{"formula": "2H-tin(IV) sulfide", "sg": "P-3m1", "case": "+2% uniaxial strain parallel to [1-100]", "xc": "LDA", "calculated E_g (direct) [eV]": 1.256, "experiment": "unstrained SnS2 (CdI2 type (C6), P-3m1): smallest direct gap 2.88 eV (direct transition, optical absorption)"}
{"formula": "WMoO4", "sg": "P-6m2", "xc": "PBE+D3(BJ)", "calculated E_g (direct) [eV]": 1.271}
{"formula": "cubic perovskite strontium titanium oxide", "case": "uniaxial [111] strain of +3%, laterally clamped", "xc": "PBEsol", "calculated E_g (direct) [eV]": 2.062, "experiment": "unstrained SrTiO3 (Pm-3m): smallest direct gap 3.85 eV (spectroscopic ellipsometry at room temperature)"}
{"formula": "Sr3ZrTi2O9", "sg": "P4/mmm", "xc": "PBEsol", "calculated E_g (direct) [eV]": 2.015}
{"formula": "In2GaAlO6", "sg": "R3", "case": "pressurized to 7.5 GPa", "xc": "PBE0", "calculated E_g (direct) [eV]": 4.572}
{"formula": "Zr3Si5C8", "sg": "P-4", "xc": "LDA", "calculated E_g (direct) [eV]": 0.295}
{"formula": "Ge2TeSe", "sg": "Pmc2_1", "case": "-3.6% uniaxial strain parallel to [100]", "xc": "GW (G0W0 from PBE)", "calculated E_g (direct) [eV]": 0.879}
{"formula": "Al2SeS", "sg": "P3m1", "case": "+4.5% biaxial strain in the (0001) plane", "xc": "HSE06@PBE", "calculated E_g (direct) [eV]": 2.167}
{"formula": "RbKBrI", "sg": "P4/mmm", "xc": "PBE0", "calculated E_g (direct) [eV]": 5.717}
{"formula": "boric oxide (B2O3)", "sg": "R-3c", "case": "(0001) in-plane biaxial strain of +3%", "xc": "PBE0@PBE", "calculated E_g (direct) [eV]": 7.312}
{"formula": "MgLaInO4", "sg": "I4mm", "case": "keeping the MgLaYO4 lattice", "xc": "r2SCAN", "calculated E_g (direct) [eV]": 2.095}
{"formula": "zinc silicon nitride (ZnSiN2)", "sg": "R3m", "case": "(0001) in-plane biaxial strain of -1%", "xc": "HSE06@PBE", "calculated E_g (direct) [eV]": 2.130}
{"formula": "PbSrHf2O6", "sg": "P4/mmm", "case": "pressurized to 12 GPa", "xc": "HSE06", "calculated E_g (direct) [eV]": 4.804}
{"formula": "SrHfO3", "sg": "R3m", "case": "on the lattice of SrTiO3", "xc": "PBEsol", "calculated E_g (direct) [eV]": 3.946, "experiment": "SrHfO3 (Pnma): band gap 6.1 eV (film, spectroscopic ellipsometry)"}
{"formula": "zinc-blende ZnS", "case": "(111) in-plane biaxial strain of +1%", "xc": "HSE06", "calculated E_g (direct) [eV]": 2.807, "experiment": "unstrained ZnS (zincblende, F-43m): band gap 3.7 eV (300 K)"}
{"formula": "SnSSe", "sg": "P6_3mc", "case": "(0001) in-plane biaxial strain of +1.6%", "xc": "B3PW91", "calculated E_g (direct) [eV]": 1.908}
{"formula": "GaTe", "case": "sheet, +1% uniaxial strain in its plane, at right angles to a shortest lattice vector", "xc": "PBE+D3(BJ)", "calculated E_g (direct) [eV]": 1.821}
{"formula": "Mg2ZnO3", "sg": "P-3m1", "case": "-1.6% uniaxial strain parallel to [0001]", "xc": "GW (G0W0 from PBE)", "calculated E_g (direct) [eV]": 5.450}
{"formula": "InAl2GaO6", "sg": "R3", "xc": "HSE06@PBE", "calculated E_g (direct) [eV]": 5.032}
{"formula": "YGaN2", "sg": "P3m1", "case": "keeping the InGaN2 lattice", "xc": "GW (G0W0 from PBEsol)", "calculated E_g (direct) [eV]": 2.533}
{"formula": "GeSi2", "sg": "C2/m", "case": "+3% uniaxial strain parallel to [100]", "xc": "GW (G0W0 from PBE)", "calculated E_g (direct) [eV]": 0.738}
{"formula": "La2PbHfO6", "sg": "R-3", "xc": "PBE", "calculated E_g (direct) [eV]": 2.643}
{"formula": "wurtzite indium(III) phosphide", "sg": "P6_3mc", "case": "(11-20) in-plane biaxial strain of -3%, no out-of-plane cell relaxation", "xc": "HSE06@PBE", "calculated E_g (direct) [eV]": 1.775, "experiment": "InP (P63mc): band gap 1.42 eV (nanostructure, 300 K, photoluminescence)"}
{"formula": "AlInGa4P4As2", "sg": "Cm", "case": "(100) in-plane biaxial strain of -2%", "xc": "HSE06", "calculated E_g (direct) [eV]": 2.211}
{"formula": "ScSbSeTe2", "sg": "P21/m", "case": "-4.5% biaxial strain in the (001) plane", "xc": "HSE06", "calculated E_g (direct) [eV]": 1.378}
{"formula": "HfZr2S3Se3", "sg": "P3m1", "xc": "GW (G0W0 from PBE)", "calculated E_g (direct) [eV]": 2.113}
{"formula": "SnF2", "sg": "P41212", "case": "+2% biaxial strain in the (110) plane, other dimensions held", "xc": "PBEsol0", "calculated E_g (direct) [eV]": 5.521}
{"formula": "scandium aluminate (ScAlO3)", "sg": "P4/mbm", "xc": "PBEsol", "calculated E_g (direct) [eV]": 2.255}
{"formula": "Sc2InBN4", "sg": "P3m1", "case": "pressurized to 8 GPa", "xc": "vdW-DF-cx", "calculated E_g (direct) [eV]": 1.358}
{"formula": "GeSiN2O", "sg": "Cc", "case": "(001) in-plane biaxial strain of -1.5%", "xc": "LDA", "calculated E_g (direct) [eV]": 3.994}
{"formula": "MoWTe4", "sg": "P-6m2", "xc": "rev-vdW-DF2", "calculated E_g (direct) [eV]": 0.924}
{"formula": "SnGeO4", "sg": "P2/c", "case": "(100) in-plane biaxial strain of -2.4%", "xc": "B3LYP", "calculated E_g (direct) [eV]": 4.117}